We ran r²SCAN on FrAu3S2 (space group P-3m1) and found that its volume is 30.9 Å³/atom. When CsYW2O8 (space group P-3m1) is calculated with BLYP, the volume is 24.0 Å³/atom. We ran PET-MAD-S 1.6 (machine-learned potential) on KAgSe (space group P63/mmc, #194) and found that its volume is 27.5 Å³/atom. When KAgSe (P4/nmm) is measured, the volume is 25.84 Å³/atom (diffraction). We ran PET-OMat-S (machine-learned potential) on Co4NiPtGa6 (space group I4/mmm) (at 15 GPa) and found that its volume is 11.7 Å³/atom. We ran r2SCAN+SOC on MoWSi2C4 (space group P3m1, #156) and found that its volume is 11.5 Å³/atom. We ran r2SCAN-L on AuIn (space group I41/amd, #141) and found that its volume is 21.1 Å³/atom. We ran GGA-PBEsol on HfZrSi2O8 (space group I-4, #82) (+2.4% (001) biaxial strain) and found that its volume is 10.0 Å³/atom. We ran r²SCAN on MnCoRuSn (space group Pmmm, #47) and found that its volume is 14.4 Å³/atom.